| compound | symmetry | case | method | remark | result | experimental value |
|---|---|---|---|---|---|---|
| MgSc₂Au₄Al intermetallic | R3̄m | - | r2SCAN meta-GGA | - | lattice parameter a 4.672 Å; c lattice constant 22.80 Å | - |
| Ta₂Co₁₂AlGa intermetallic | I4/mmm | - | DFT (PBEsol) | - | volumetric mass density 10.71 g/cm^3; mean nearest-neighbour distance 2.481 Å; lattice parameter a 5.092 Å; c lattice constant 13.94 Å; mean interatomic distance between gallium and its 12 nearest neighbouring atoms 2.489 Å; mean interatomic distance between aluminum and its 12 nearest neighbouring atoms 2.491 Å | - |
| MgSeO₄ | I4̄ | arsenic atom occupying an oxygen lattice site (As_O), site fraction 1/16 | r2SCAN meta-GGA | - | total magnetization of the cell 1 μB; largest local spin magnetic moment μ_spin 0.460 μB | - |
| CuAgO2 | I4122 | - | r2SCAN meta-GGA | - | volume per atom 12.6 Å³ per atom | CuAgO2 (R-3m): volume = 12.39 Å³/atom (diffraction) |
| Ta₂NbMo₈ intermetallic | C2/m | (001) facet, 6.8 Å slab | DFT (PBEsol) | - | surface energy γ 3.57 J/m2 | - |
| TiNbGe | P4/nmm | (101) surface, 9.7 Å film | vdW-DF3-opt2 | - | density of states N(E) averaged over approximately E_F ± 0.2 eV 1.011 states/eV per atom | - |
| tin aluminum oxide SnAl₄O₇ | Pmn2₁ | bismuth atom occupying a tin lattice site (Bi_Sn), site fraction 1/4 | vdW-DF-cx | doubtful: differences from other cells or methods may come from unequal k-meshes, smearings or other settings | largest local spin magnetic moment μ_spin 0.601 μB | - |
| Ta2WMoSe8 | P3m1 | P substituting for Se (site 1 of 8), 1 in 24 | rVV10 | - | density of states N(E) averaged over approximately E_F ± 0.4 eV 0.382 states/eV per atom | - |
| stannite Cu₂CdGeS₄ | - | - | MACE-MPA-0 (machine-learned potential) | - | volume per atom 20.3 Å³ per atom | Cu2CdGeS4 (Pmn21): volume = 19.85 Å³/atom (diffraction) |
| LaPd4In2 | I4/mmm | (101) surface, 13.1 Å film | r2SCAN+SOC | - | workfunction 4.41 eV | - |
| MnFeCo₃PtNi₂ | P2/m | - | r2SCAN+rVV10 | doubtful: it includes the strain energy of another functional's geometry | mixing energy relative to Fe₂Co₃PtNi₂ and Mn₂Co₃PtNi₂ in the Cmmm structure -6.479 meV per atom | - |
| strontium manganese fluoride SrMn₂F₆ | P3̄1m | (101̄1) facet, 14.0 Å slab | DFT (PBEsol) | - | net magnetization 1.11 μ_B/atom | - |
| vanadium tin sulfide VSnS₄ | Imma | (110) facet, 4.9 Å slab | PBEsol+DMFT | - | maximum long-time d-shell magnetic moment in the paramagnetic phase 0.280 μB; maximum equal-time d-shell moment 1.777 μB; mass enhancement m*/m 1.255 | - |
| copper zinc tin sulfide Cu₂ZnSnS₄ | I4̄ | tungsten atom occupying a tin lattice site (W_Sn), site fraction 1/4 | DFT (PBEsol) | - | largest local spin magnetic moment μ_spin 0.950 μB | - |
| yttrium rhodium aluminum germanide YRhAl₄Ge₂ | R3̄m | neutral rhodium antisite on the germanium site (Rh_Ge), pure-element reservoirs, 32-atom supercell | PET-OMAD-S (machine-learned potential) | - | ΔE_f 0.37 eV | - |
| BaMgAgGa intermetallic | R3m | - | DFT (PBEsol) | - | density of states N(E) averaged over approximately E_F ± 0.4 eV 0.642 states/eV per atom | - |
| InTe | R-3m | sheet, 2 layers | rVV10 | - | IP 5.17 eV | - |
| Hf₃ZrSe₆Te₂ | Cm | sheet, 2 layers thick | rVV10 | - | density of states N(E) averaged over approximately E_F ± 0.2 eV 0.128 states/eV per atom | - |
| TiIrZnGa intermetallic | F4̄3m | cadmium atom occupying a gallium lattice site (Cd_Ga), site fraction 1/8 | rMS-RPBEl | - | substitution energy 1.18 eV | - |
| NiCu intermetallic | Pnma | - | HSEsol | - | calculated bandgap energy 0.00 eV | - |
| zirconium titanium vanadium silicide ZrTi₂VSi₈ | Amm2 | neutral missing silicon atom (Va_Si) (next to 4 Si, 2 Ti and 2 V), pure-element reservoirs, 36-atom supercell | vdW-DF3-opt1 | doubtful: it includes the strain energy of another functional's geometry | ΔE_f 0.70 eV | - |
| Cd₄HgSeTe₄ | Cm | - | Stillinger-Weber (force field) | without LO-TO splitting | maximum zone-center phonon frequency (no LO-TO splitting) 234 cm^-1 | - |
| silver selenide Ag₅Se | P6̄2m | neutral missing silver atom (v_Ag) (next to 10 Ag and 2 Se), silver-rich, 36 atoms/cell | MS-PBEl | doubtful: it includes the strain energy of another functional's geometry | ΔE_f 0.48 eV | - |
| Hf₂ZrIrAu₂Al₃ | Amm2 | (010) facet, 5.8 Å slab | r2SCAN meta-GGA | - | density of states N(E) averaged over approximately E_F ± 0.2 eV 0.693 states/eV per atom | - |
| Cd2Sn4Zn2O7N | P1 | far pair | rVV10 | doubtful: the reference from which the result counts may be unsound | pair association energy (negative favors association) 0.104 eV | - |
| BaAu₂Ga₂ intermetallic | I4/mmm | (100) facet, 9.1 Å slab | r2SCAN+D3(BJ)-ATM+SOC | - | surface energy γ 0.96 J/m2 | - |
| Bi₄O₄TeS | Cmmm | - | r2SCAN meta-GGA | - | volume per atom 19.2 Å³ per atom | - |
| Mg₂Zn₂S₃Te | Cm | (010) facet, 6.0 Å slab | DFT (PBEsol) | - | IP 5.82 eV | - |
| Pt₂SSe₂Te | Pm | phosphorus atom occupying a tellurium lattice site (P_Te) (site 2 of 2), site fraction 1/4 | r2SCAN+D3(BJ) | - | lattice parameter a 5.066 Å; b lattice parameter 3.748 Å; c lattice constant 12.98 Å; avg. dopant–NN distance (3 neighbors) 2.393 Å; per-atom volume change ΔV/V_0 -3.653 % | - |
| InSiTe3 | P-31m | - | HSE06+D3 | - | CBM effective mass 0.29 m₀ | - |
| strontium titanium fluoride SrTiF₆ | R3̄m | (112̄0) facet, 14.3 Å slab | DFT (PBEsol) | doubtful: this method may have relaxed the cell to another structure than the given one | CBM depth below vacuum 4.65 eV | - |
| Hf₂Zr₄CN₅ | Pmmm | neutral missing zirconium atom (v_Zr) (site 1 of 3), calculated in a cell of 48 atoms | DFT-LDA | - | density of states N(E) averaged over approximately E_F ± 0.4 eV 0.285 states/eV per atom | - |